First-principles data

formula; symmetry; case; method; remark; result; measured
Ba2HgZnO4; P4/mmm; +1% isotropic strain within the (001) plane; PBE+D3; -; volume 19.2 Å³ per atom; -
MnFePtNi9; Amm2; +1.5% axial strain in the [100] direction; PET-OMat-S (machine-learned potential); -; volume 11.5 Å³ per atom; -
Hf3Si3N8; Imm2; -; LDA; doubtful; hole mass (harmonic mean over directions) 2.264 m_e; -
fcc ScH2; -; -; PBEsol; -; "density 2.952 g/cm³; mean distance to the nearest neighbour 2.047 Å; lattice constant a 4.728 Å; mean distance from the Sc site to its 8 nearest neighbours 2.047 Å"; density 2.851 g/cm³ (X-ray), a = 4.783 Å (cubic)
GeInSbTe4; -; ultrathin sheet; WC; doubtful; ionization potential 5.19 eV; -
BaB2ZrO6; R-3; -2% biaxial strain in the (0001) plane; HSEsol; -; computed band gap 6.47 eV; -
Hf3ZrO8; Amm2; -1.6% axial strain in the [010] direction; PBEsol; -; computed smallest direct gap 4.408 eV; -
CdI2-type SnSe2; -; +1% axial strain in the [11-20] direction; GW (G0W0 from PBE); -; computed band gap 0.71 eV; unstrained SnSe2 (P-3m1): band gap 1.02 eV
YLuH6O6; P-6; -; HSE06; -; computed smallest direct gap 5.643 eV; -
InAl2As2Sb; Imm2; +1.6% axial strain in the [010] direction; HSE06; -; computed band gap 1.34 eV; -
PbSe; I4/mmm; -; LDA; doubtful: the gap is so narrow that the bands may be inverted; hole mass (harmonic mean over directions) 0.097 m_e; PbSe (Fm-3m): hole mass 0.34 m_e (weighted average)
FeCoPdNi; Pmmm; -; MACE-MPA-0 (machine-learned potential); -; lowest optical phonon at the zone centre (negative if imaginary) 135.2 cm⁻¹; -
In4Al2PSb5; P3m1; -; SevenNet-0 (machine-learned potential); -; bulk modulus 42 GPa; -
TaWMoAl; F-43m; -; EAM (force field); -; lowest optical phonon at the zone centre (negative if imaginary) 148.6 cm⁻¹; -
WN2; P-6m2; +1% uniaxial strain along [1-100]; PBE; -; static permittivity 13.9; -
γ-CuI; F-43m; +1% isotropic strain within the (111) plane; PBE; -; "hole mass (harmonic mean over directions) 0.436 m_e; energy relative to the unstrained cell 1.216 meV/atom; mean in-plane stress, positive in tension 0.705 GPa"; unstrained CuI (F-43m): hole mass 1.4 m_e (from emission band temperature shift, exciton-electron collision emission)
Mn2P2S3Se3; R3; +3% biaxial strain parallel to (0001), zero out-of-plane strain; vdW-DF-cx; -; largest spin moment on one atom 4.292 μB; unstrained MnPS1.5Se1.5 (alloy, layered rhombohedral, MnPSe3 type, R-3): ordered moment 4.37 μB (for Mn, 15 K, neutron magnetic PDF)
β-Zr; Im-3m; -; r²SCAN; -; volume 23.0 Å³ per atom; volume 23.72 Å³/atom (diffraction)
Al3GaO6; Cm; -4.5% isotropic strain within the (010) plane; PBEsol; -; "longest distance from Ga to its first shell of neighbours 2.045 Å; strain normal to the (010) plane 2.928 %"; -
NbMoS2Se2; P3m1; -; GFN1-xTB (tight binding); "doubtful: it relaxed to a cell whose proportions differ from the given one's by over 8%; without LO-TO splitting"; top optical phonon 361 cm⁻¹; -
GaSb; -; sheet; r²SCAN; doubtful; work function 5.15 eV; -
BN; -; ultrathin sheet; PET-OMat-S (machine-learned potential); without LO-TO splitting; top optical phonon 1338 cm⁻¹; -
Mo9PtTiCu; P4mm; -; PBEsol; -; energy of formation 0.11 eV per atom; -
LuYO3; P3m1; -; PBE; -; bulk modulus 149 GPa; -